* ordered Ga₀.₅In₁.₅O₃ in No. 6, +1% uniaxial deformation along [100]: PET-OMat-S (machine-learned potential) volume 13 Å³/atom
* Sc₅InN₆ in No. 187: LDA (remark: doubtful: it includes the strain energy of another functional's geometry) energy of formation -1.8 eV/atom
* wurtzite GaAs in No. 186: PBE density 5.055 g/cm³, mean distance to the nearest neighbour 2.487 Å, lattice constant a 4.053 Å, lattice constant c 6.679 Å, mean distance from the As site to its 4 nearest neighbours 2.490 Å; vs observed: a = 3.989, c = 6.564 Å (powder); GaAs (zincblende, F-43m): density = 5.35 g/cm³ (300 K)
* ZnMnCl₂Br₂ in No. 12: LDA (remark: doubtful) mean electron mass 1.39 m_e
* calcite-type NiCO₃, applied [112̄0]–[11̄00] shear of +4.5%: LDA+U largest spin moment on one atom 1.666 μB; vs observed: NiCO3 (R-3c): ordered moment = 1.9 μB (for Ni, at 4.5 K, by neutron diffraction, on a powder)
* VSe in No. 63: LDA largest spin moment on one atom 2.500 μB
* ordered InP₀.₅Sb₀.₅ in No. 115: PBEsol lowest optical phonon at the zone centre (negative if imaginary) 43.12 cm⁻¹
* SiIn in No. 119, at 1.5 gigapascals: PBEsol volume 20 Å³/atom
* GeSi5 in Amm2: r2SCAN computed band gap 0.6 eV
* rock salt LiH, (001)-plane biaxial strain: -2%: PBEsol (remark: without LO-TO splitting) top optical phonon 710 cm-1; vs observed: unstrained LiH (Fm-3m): highest zone-centre phonon = 590.4 cm⁻¹ (zone-centre TO phonon)
* AlGaSe₃ in No. 167: PBEsol density 5.143 g/cm³, mean distance to the nearest neighbour 2.396 Å, lattice constant a 6.480 Å, lattice constant c 17.77 Å, mean distance from the Ga site to its 3 nearest neighbours 2.359 Å
* ordered AlAs₀.₅Sb₀.₅ in No. 156, (0001) plane strained biaxially by -3%, remaining dimensions unchanged: PET-OMat-S (machine-learned potential) (remark: without LO-TO splitting) top optical phonon 376 cm-1
* Ni₁₇Ca₄SrAs₈ in No. 38: PBE energy of formation -0.5 eV/atom
* hexagonal Pd₂Si, +2.4% uniaxial deformation along [11̄00]: r2SCAN volume 14 Å³/atom; vs observed: unstrained Pd2Si (P-62m): volume = 13.94 Å³/atom (diffraction)
* GaP, 2D sheet, in the GaAs lattice: HSE06 electron affinity 4.8 eV
* body-centered cubic W: PBEsol volume 16 Å³/atom; vs observed: volume = 15.85 Å³/atom (298 K, diffraction)